First-principles data

We ran r2SCAN+rVV10, averaged at 300 K on BiAu₂K (P4/nmm, no. 129) and found that its mean hole mass is 0.99 mₑ.
When W2Se3S (P-6m2) is calculated with optB86b-vdW, the density is 8.84 g/cm³ and the energy above competing phases is 10 meV/atom.
When SnLa₂Ca (P4/mmm, no. 123) is calculated with r2SCAN meta-GGA, the energy of formation is -0.49 eV per atom.
We ran HSE06 hybrid DFT on bismuth telluride (P-3m1, no. 164) and found that its calculated band gap is 1.03 eV. Measurements on Bi2Te3 (rhombohedral tetradymite, R-3m) find a band gap of 0.15 eV (spectroscopy).
We ran r2SCAN+rVV10 on delafossite silver ferrite (R-3m, no. 166) and found that its mean electron mass is 1.49 electron masses.
When NaZnGe (P4/nmm) is calculated with GGA-PBEsol, the density is 4.47 g/cm³ and the states at Fermi level is 0.34 per eV per atom.
When HfGeSe (P4/nmm, no. 129) (wavelength: 633, thickness: 10) is calculated with r2SCAN meta-GGA, the chroma C* is 3, the share of sunlight that a flat surface absorbs is 53 %, the transmittance of daylight through a film 10 nm thick is 33 %, the width of the hyperbolic range of photon energy is 0.43 eV and the contrast of the reflectance between polarisations at 633 nm is 5 points.
We ran r2SCAN meta-GGA on HfCa₂N₂H (P-3m1, no. 164) and found that its volume is 13.6 Å³ per atom.